[r²SCAN] Sn3Si5C4Ge4 [P3m1], P = 7.5 GPa: DOS near E_F (about ±0.4 eV) = 0.139 states/eV per atom
[GGA-PBE] LiBiTe2 [R3m]: calculated VBM–CBM gap = 0.7 eV
[HSE] GaAl2As3 [Imm2]: calculated VBM–CBM gap = 2.1 eV
[LDA] W3MoS6Se2 [Imm2] (remark: doubtful): average electron effective mass = 0.56 m0
[WC] Ca3AsF3 [Pm-3m]: calculated minimum direct energy gap = 2.256 eV
[B3LYP] Zr2S3Se [P3m1], constrained to the Sn2S3Se lattice: calculated minimum direct energy gap = 2.289 eV
[GGA-PBE] In3Ag5O4 [C2/m]: DOS near E_F (about ±0.4 eV) = 0.112 states/eV per atom
[GGA-PBE] Sr2HfSnO6 [P4/m], ε_[100] = +0.8%, uniaxial: unit-cell edge length c = 4.172 angstrom, density ρ = 6.772 g/cc, average nearest-neighbour interatomic distance = 2.195 angstrom, shortest Sn–neighbor distance in the first coordination shell = 2.073 angstrom, longest Sn–X distance (X = first-shell neighbor) = 2.086 angstrom, average Poisson strain = -0.195 %
[GGA-PBE] SrCaSn2O6 [P4/mmm]: average electron effective mass = 0.15 m0
[r²SCAN] GePH6F, nanosheet: average electron effective mass = 0.52 m0
[GGA-PBEsol] NaAlTe2 [I4/mcm], +4.5% uniaxial strain along [100], other dimensions held: calculated VBM–CBM gap = 1.3 eV
[WC] CsCl-type MnAu, (111)-plane biaxial strain: -1.5%: DOS near E_F (about ±0.4 eV) = 0.591 states/eV per atom, largest local spin magnetic moment μ_spin = 3.878 μB [measured: unstrained MnAu (CsCl type, tetragonally distorted at room temperature, P4/mmm): ordered moment 4.6 μB (for Mn, extrapolated to 0 K)]
[GGA-PBE] OsFe3B4 [Pm], -1% biaxial strain in the (001) plane: longest Os–X distance (X = first-shell neighbor) = 2.302 angstrom, strain component in the direction normal to (001) = 1.178 %
[rev-vdW-DF2] zinc-blende GaN [F-43m], +1% biaxial strain in the (110) plane: mean atomic volume = 12 Å3/atom [measured: unstrained GaN (P63mc): volume 11.52 Å³/atom (diffraction)]
[GGA-PBEsol] NbFeCo3Cu3 [P-4m2]: calculated VBM–CBM gap = 0.0 eV
[GLLB-SC] MgHgZnS3 [P3m1]: calculated minimum direct energy gap = 2.124 eV
[PET-OMAD-S (machine-learned potential)] TiTaSiGe [Pmmm]: mean atomic volume = 16 Å3/atom
[GGA-PBEsol] Mg2SnGeO6 [R3]: mean atomic volume = 11 Å3/atom
[GGA-PBEsol] CoNi3Si8 [Cmmm] (remark: doubtful: it includes the strain energy of another functional's geometry): formation enthalpy = -0.5 eV/atom
[LAK] LaMnAl2 [P4/mmm]: total magnetic moment per atom = 0.8 Bohr magnetons per atom
[WC] BaLaFe2O6 [Fm-3m], -3% [111] uniaxial strain, lateral dimensions fixed: total magnetic moment per atom = 0.7 Bohr magnetons per atom
[r²SCAN] Sr3HfTi2O9 [P4/mmm], (110)-plane biaxial strain: +0.8%: mean atomic volume = 13 Å3/atom
[GGA-PBE] Ba2LaSbO6 [R-3]: formation enthalpy = -2.6 eV/atom
[GGA-PBEsol] GeSi3O8 [Pmmm], (001)-plane biaxial strain: +1.6%: lattice constant a = 2.778 angstrom, b-axis length = 6.100 angstrom, unit-cell edge length c = 6.005 angstrom, density ρ = 4.650 g/cc, average nearest-neighbour interatomic distance = 1.808 angstrom, shortest O–neighbor distance in the first coordination shell = 1.782 angstrom
[r²SCAN+D3(BJ)] chlorargyrite (AgCl): mean atomic volume = 21 Å3/atom [measured: volume 21.33 Å³/atom (diffraction)]
[r²SCAN] MnGeO3 ilmenite, P = 15 GPa: calculated minimum direct energy gap = 2.300 eV
[GGA-PBEsol] TaZn2 [Cmmm], -0.8% uniaxial strain along [001]: mean atomic volume = 15 Å3/atom
[GGA-PBE] Ga3AlO6 [Cm], -2.4% biaxial strain in the (100) plane, other dimensions held: E_strain = 16.24 meV atom⁻¹, average in-plane stress (σ_xx + σ_yy)/2 (tensile > 0) = -10.25 GPa
[PET-OMat-S (machine-learned potential)] MoPt [P-6m2]: mean atomic volume = 15 Å3/atom
[GFN1-xTB (tight binding)] hexagonal-diamond Ge [P63/mmc], started as lonsdaleite: Debye temperature from elastic constants = 287.2 K [measured: Ge (diamond, Fd-3m): Debye temperature 360 K (mean value)]
[GGA-PBEsol] Au7Zn [P2/m]: shortest Zn–neighbor distance in the first coordination shell = 2.742 angstrom, longest Zn–X distance (X = first-shell neighbor) = 2.920 angstrom
[GFN1-xTB (tight binding)] GeSi2 [P-3m1]: frequency of the lowest Γ-point optical mode (negative values denote imaginary frequencies) = 60.66 1/cm